Calculated properties

compound & space group & method & result & observed \\
\hline
36H-silicon carbide & - & r²SCAN shifted to the HSE06 gap & onset of direct absorption at 1 per μm 4.57 eV; computed onset above band gap 1.85 eV; onset of direct absorption at 10 per μm 5.51 eV; direct absorption at 589 nm 0.00 per μm; efficiency of an ideal solar cell 0.5 μm thick by direct absorption 0.0 % & - \\
YbMgF$_{4}$ & C2/c, No. 15 & DFT-r2SCAN & colour CIELAB (L*) 29; colour CIELAB (a*) 5; colour CIELAB (b*) 2; colour CIELAB (C*) 5 & - \\
orthorhombic S₅SbSnSr₂ & Cmc2₁ & r²SCAN+rVV10 & states at the Fermi level per eV per atom of its element (Sr 4d) 0.056; states at the Fermi level per eV per atom of its element (Sn 5s) 0.16; states at the Fermi level per eV per atom of its element (Sn 5p) 0.091; states at the Fermi level per eV per atom of its element (Sb 5s) 0.005; states at the Fermi level per eV per atom of its element (Sb 5p) 0.69; states at the Fermi level per eV per atom of its element (S 3p) 0.10 & - \\
half-Heusler UNiSn & - & DFT-r2SCAN & mean Bader charge (U) 1.40 e; mean Bader charge (Ni) -0.88 e; mean Bader charge (Sn) -0.52 e & - \\
Mg$_{4}$Pd$_{7}$Ga$_{6}$ & Im-3m, No. 229 & DFT-r2SCAN & electrons per atom (filled shells, Pd 4d) 9.4; band centre from the Fermi level (filled shells, Pd 4d) -3.41 eV; electrons per atom (filled shells, Ga 4s) 1.3; band centre from the Fermi level (filled shells, Ga 4s) -6.48 eV; electrons per atom (filled shells, Ga 4p) 2.4; band centre from the Fermi level (filled shells, Ga 4p) -3.13 eV & - \\
Rb$_{2}$U$_{3}$Se$_{8}$ & C2/m, No. 12 & r²SCAN+rVV10 & magnetic moment 0.15 μB/atom & - \\
NaCa3RuO6 & R-3c & DFT-r2SCAN & bulk modulus 113 GPa & - \\
K$_{2}$AgAsBr$_{6}$ & R-3, No. 148 & r²SCAN+rVV10 & electrons per atom (filled shells, As 4p) 2.4; electrons per atom (filled shells, Br 4p) 5.5; band centre from the valence band top (filled shells, Br 4p) -2.49 eV & - \\
CeNiBr$_{6}$ & P-31m, No. 162 & r²SCAN+U+rVV10 & magnetic moment 0.00 μB/atom & - \\
rubidium tetrafluoroaurate (RbAuF$_{4}$) & I4/mcm, No. 140 & DFT-r2SCAN & volume 18.9 Å³/atom & volume 18.86 Å³/atom (diffraction) \\
NaBa$_{4}$CuO$_{4}$(CO$_{3}$)$_{2}$ & I-42m, No. 121 & DFT-r2SCAN & field gradient Vzz (Na) 0.78 ×10²¹ V/m²; field gradient's asymmetry (Na) 0.00; quadrupole coupling size (Na) 1.96 MHz; highest NQR line (Na) 0.979 MHz; field gradient Vzz (Ba) 4.02 ×10²¹ V/m²; field gradient's asymmetry (Ba) 0.71 & - \\
Ti$_{2}$V$_{2}$Ni & I4/mmm, No. 139 & DFT-r2SCAN & plasma frequency 3.21 eV; rms Fermi velocity 2.28 ×10⁵ m/s; resistivity times mean free path 12.1 ×10⁻¹⁶ Ω m²; lowest plasma frequency 2.55 eV; highest plasma frequency 3.49 eV; resistivity times mean free path along best axis 10.0 ×10⁻¹⁶ Ω m² & - \\